{"compound": "rock salt tin(II) selenide", "system": "uniaxially strained by +1.5% along [001]", "method": "HSE06", "calculated band gap [eV]": 0.24, "experiment": "unstrained SnSe (Pnma): band gap = 0.91 eV (300 K, optical absorption edge)"}
{"compound": "Nb₃GeO₈", "space_group": "P4/mmm", "method": "WC", "calculated band gap [eV]": 0.00}
{"compound": "zinc-blende BP", "space_group": "F-43m", "method": "GW (G0W0@PBE)", "calculated band gap [eV]": 1.90, "experiment": "band gap = 2.0 eV (300 K)"}
{"compound": "Ni₂FeCr", "space_group": "Pmmm", "method": "PBE", "calculated band gap [eV]": 0.00}
{"compound": "In₄ZnMgO₈", "space_group": "F4̄3m", "method": "PBE0@PBE", "calculated band gap [eV]": 3.87}
{"compound": "paraelectric CDP", "system": "uniaxially strained by -1.5% along [001]", "method": "r2SCAN", "calculated band gap [eV]": 6.01}
{"compound": "Sn₂PbBaO₆", "space_group": "P4/mmm", "method": "r2SCAN", "calculated band gap [eV]": 1.88}
{"compound": "InKH₂O₂", "space_group": "Pm", "method": "PBE", "remark": "doubtful: the gap is so narrow that the bands may be crossed or inverted", "calculated band gap [eV]": 0.07}